At the PBE level, anatase TiO2 (I41/amd) (-2% uniaxial strain along [110]) shows a V/N of 12 A^3/atom. Experiment gives unstrained TiO2 (I41/amd) a volume of 11.36 Å³/atom (diffraction). At the EAM (force field) level, Ag (R-3m) shows a V/N of 17 A^3/atom. When Ag (Fm-3m) is measured, the volume is 17.05 Å³/atom (293 K, diffraction). According to PBEsol, BiScAl2O6 (P21/c) has a V/N of 12 A^3/atom. At the PET-OMat-S (machine-learned potential) level, Mn3Ru3Sn2 (P4mm) shows a V/N of 15 A^3/atom. At the r²SCAN level, Mg2CuZnS4 (P4mm) shows a V/N of 17 A^3/atom. According to PBEsol, CaCdGe (P-62m) has a V/N of 22 A^3/atom. According to rigid-ion Morse (force field), ilmenite-type ZnSiO3 (R-3) has a V/N of 9 A^3/atom. In the lab, ZnSiO3 (C2/c) shows a volume of 11.05 Å³/atom (diffraction). At the PET-MAD-S 1.6 (machine-learned potential) level, Zn5S3Se2 (Cm) (+3% uniaxial strain along [001]) shows a V/N of 21 A^3/atom. At the PET-OMat-S (machine-learned potential) level, hexagonal close-packed Zn (+1% uniaxial strain along [0001]) (remark: doubtful: it relaxed to a cell whose proportions differ from the given one's by over 8%) shows a V/N of 15 A^3/atom. When unstrained Zn (P63/mmc) is measured, the volume is 15.21 Å³/atom (diffraction). According to PET-OMat-S (machine-learned potential), ZrTiSi2 (Pmmm) (at 12 GPa) has a V/N of 15 A^3/atom. According to rigid-ion Morse (force field), MgZn2O3 (P63mc) has a V/N of 12 A^3/atom. According to PBEsol, YAlO3 (R32) (-1% biaxial strain in the (0001) plane) has a V/N of 11 A^3/atom. When unstrained YAlO3 (P63/mmc) is measured, the volume is 12.34 Å³/atom (diffraction). According to MACE-MPA-0 (machine-learned potential), inverse perovskite La3InN (-1% biaxial strain in the (001) plane) has a V/N of 26 A^3/atom. Experimentally, unstrained La3InN (Pm-3m) has a volume of 26.96 Å³/atom (diffraction). According to GFN1-xTB (tight binding), zinc-blende SiGe (F-43m) has a V/N of 23 A^3/atom. At the PBE level, ScNi4Ge2 (P42/mnm) shows a V/N of 14 A^3/atom. According to r²SCAN, Co2PtNiSi4 (Pm) has a V/N of 13 A^3/atom.